{"compound": "cubic lead ferrotantalate", "space_group": "Fm-3m, #225", "system": "opposite spins on successive (111) layers", "method": "r2SCAN", "net magnetic moment [μB per atom]": 0.00}
{"compound": "TaNbP2", "space_group": "Imm2", "system": "-1% biaxial strain in the (010) plane", "method": "LDA", "lattice constant a [Å]": 3.261, "lattice constant b [Å]": 3.336, "lattice constant c [Å]": 11.14, "density [g/cm³]": 9.205, "mean distance to the nearest neighbour [Å]": 2.494, "shortest distance from Nb to its first shell of neighbours [Å]": 2.487}
{"compound": "cubic thallium tantalum selenide", "space_group": "I-43m, #217", "method": "revPBE", "hole mass (harmonic mean over directions) [m_e]": 1.108}
{"compound": "rhombohedral In₃AlP₂As₂", "space_group": "R3m, #160", "system": "lattice parameters set to Ga₃AlP₂As₂ values", "method": "PBE", "hole mass (harmonic mean over directions) [m_e]": 0.214}
{"compound": "GeBi₂Te₄", "system": "nanosheet", "method": "PBE", "lattice constant a [Å]": 4.336, "mean distance to the nearest neighbour [Å]": 3.037, "height between the outermost atoms [Å]": 11.33, "shortest distance from Ge to its first shell of neighbours [Å]": 2.856, "longest distance from Ge to its first shell of neighbours [Å]": 2.856}
{"compound": "Ru2Pt2GeSi3", "space_group": "Pm", "method": "SevenNet-0 (machine-learned potential)", "volume [Å³ per atom]": 14.9}
{"compound": "TiVN2", "space_group": "Pmm2", "system": "+2% biaxial strain in the (010) plane, other dimensions held", "method": "r2SCAN", "calculated band gap [eV]": 0.00}
{"compound": "tetragonal Sr₂ScBiO₆", "space_group": "P4/mmm, #123", "method": "LDA", "remark": "doubtful: it includes the strain energy of another functional's geometry", "formation energy [eV per atom]": -2.79}
{"compound": "ilmenite-type zinc metasilicate", "space_group": "R-3, #148", "system": "under an applied pressure of 4.5 GPa", "method": "LDA", "calculated band gap [eV]": 4.58}
{"compound": "A15 Ti₃Ir", "system": "(111)-plane biaxial strain: -3%", "method": "MACE-MPA-0 (machine-learned potential)", "volume [Å³ per atom]": 15.1, "expt.": "unstrained Ti3Ir (Pm-3n): volume = 15.71 Å³/atom (diffraction)"}
{"compound": "rhombohedral ScInN₂", "space_group": "R-3m, #166", "system": "under an applied pressure of 8 GPa", "method": "revPBE", "calculated band gap [eV]": 1.96}
{"compound": "tetragonal GaAl₂Sb₃", "space_group": "I-4m2, #119", "system": "uniaxial strain ε = -1% along [001]", "method": "MACE-MPA-0 (machine-learned potential)", "lowest optical phonon at the zone centre (negative if imaginary) [cm⁻¹]": 59.64}
{"compound": "BaSrZr2O6", "space_group": "P4/mmm", "method": "PBEsol", "remark": "doubtful", "hole mass (harmonic mean over directions) [m_e]": 1.232}
{"compound": "trigonal Cu₂ZrP₂", "space_group": "P-3m1, #164", "method": "LDA", "volume [Å³ per atom]": 14.8}
{"compound": "3R-tungsten(IV) sulfide", "system": "(0001)-plane biaxial strain: -1.5%", "method": "r2SCAN+D3(BJ)", "remark": "without LO-TO splitting", "highest zone-center phonon frequency [cm⁻¹]": 447, "expt.": "WS2 (P63/mmc): highest zone-centre phonon = 438 cm⁻¹ (at 300 K, by infrared reflectance, on a pressed pellet)"}
{"compound": "α-arsenic", "system": "uniaxial strain ε = +1.2% along [1-100]", "method": "LDA", "calculated band gap [eV]": 0.00, "expt.": "unstrained As (amorphous): band gap = 1.18 eV (300 K)"}